Calculated properties

Mg3Li4B2 [P-6m2, #187], no spin by DFT-r2SCAN => formation energy -0.08 eV/atom
Ta4Pb3O13 [R3m, #160] by DFT-r2SCAN => formation energy -2.63 eV/atom
K3Cr4S8 [R-3m] by DFT-r2SCAN => volume 20.6 Å³/atom
Au5K3 [P-6m2, #187] by DFT-r2SCAN => magnetic moment 0.00 μB/atom
V2O3F [Amm2, #38] by r²SCAN+U => lead of parallel spins over the best other order 20 meV per magnetic atom
EuBaO2 [Fd-3m, #227] by DFT-PBE => magnetic moment 1.72 μB/atom
Co3Lu4 [I-43d, #220] by DFT-r2SCAN => volume 19.0 Å³/atom
Fe2ThSi2C [P4/mmm, #123] by DFT-r2SCAN => theoretical band gap 0.00 eV
CsRbAu2 [Fm-3m] by DFT-HSE06 => theoretical band gap 0.77 eV
Tb2Pd7Au7 [P222] by DFT-r2SCAN => density 14.76 g/cm³, energy above competing phases 48 meV/atom, states at Fermi level 0.38 per eV per atom
K2Sr(O2)2 [I-42d] by DFT-r2SCAN => density 3.01 g/cm³, energy above competing phases 81 meV/atom, cohesive energy 3.64 eV/atom
GaPtTi [P63/mmc, #194] by DFT-r2SCAN => density 11.33 g/cm³, energy above competing phases 17 meV/atom, cohesive energy 5.29 eV/atom, states at Fermi level 0.43 per eV per atom
BaBiO2Cl [Cmcm] by r²SCAN+rVV10 => density 6.39 g/cm³, energy above competing phases -62 meV/atom, cohesive energy 4.66 eV/atom
KSi2O4Br [C2/m, #12] by r²SCAN+rVV10 => formation energy -2.72 eV/atom
SrLi2P4O12 [P1, #1] by DFT-HSE06 => volume 13.4 Å³/atom
MgCsAs [P63/mmc, #194] by HSEsol => theoretical band gap 1.31 eV
AgLi7 [Cmmm, #65] by DFT-r2SCAN => magnetic moment 0.00 μB/atom
Ba2MgB2O6 [R-3m, #166] by r²SCAN+rVV10 => density 5.13 g/cm³, energy above competing phases -54 meV/atom, cohesive energy 6.35 eV/atom
RbOH·3H2O [P1, #1] by r²SCAN+rVV10 => density 2.40 g/cm³, energy above competing phases 13 meV/atom, cohesive energy 3.58 eV/atom
Sn3CoZr2Hf3 [P63/mcm, #193] by DFT-r2SCAN => largest atomic moment 1.33 μB, magnetisation 0.04 T, size of the spin polarisation at Fermi level 4 %, lead of parallel spins over the best other order 21 meV per magnetic atom
CdCuF4 [I4/mcm, #140] by DFT-r2SCAN => largest atomic moment 0.76 μB, magnetisation 0.00 T, lead of parallel spins over the best other order -2 meV per magnetic atom
Hf3Ba2O8 [P-4m2, #115] by r²SCANh => magnetic moment 0.00 μB/atom
AuCs3Se [P4/nmm, #129] by r²SCAN+rVV10 => magnetic moment 0.00 μB/atom
Ac4O5Te [I-4m2, #119] by DFT-r2SCAN => magnetic moment 0.00 μB/atom
Pb2CrOsO6 [R-3] by r²SCAN+rVV10 => largest atomic moment 2.25 μB, magnetisation 0.00 T, lead of parallel spins over the best other order -228.9 meV per magnetic atom
Mg2CsF5 [I41md, #109] by DFT-PBE => formation energy -3.27 eV/atom
HfFe3Ba4O12 [R3m, #160] by DFT-r2SCAN (remark: the magnetic order is undecided) => magnetic moment 0.05 μB/atom
Hf5GaSn2 [I4/mcm] by DFT-PBE => formation energy -0.42 eV/atom
K3SbS4 [I-43m, #217] by DFT-PBE => volume 30.4 Å³/atom [experiment: K3SbS4 (Cmc21): volume 29.12 Å³/atom (diffraction)]
half-Heusler MgLiSb by DFT-r2SCAN => volume 24.3 Å³/atom
Os4LuLaB4 [F222, #22] by DFT-r2SCAN => formation energy -0.49 eV/atom
CoCl2 [Fd-3m, #227] by r²SCAN+rVV10 => largest atomic moment 2.60 μB, magnetisation 0.00 T [experiment: CoCl2 (rhombohedral, R-3m): ordered moment 3.1 μB (for Co, neutron diffraction)]